Simulation summary

| Crystal | Method | Average volume per atom [Å³ per atom] | lab value |
|---|---|---|---|
| rock-salt plutonium phosphide | DFT (r2SCAN) | 23.2 | volume = 22.71 Å³/atom (diffraction) |